Compound & Space group & Method & Volume [Å³ per atom] & lab value \\
\hline
Ti6Sn2C5 & R-3m, no. 166 & r²SCAN & 13 & - \\
Heusler Fe2TiGa & - & r²SCAN & 13 & volume 12.54 Å³/atom (diffraction) \\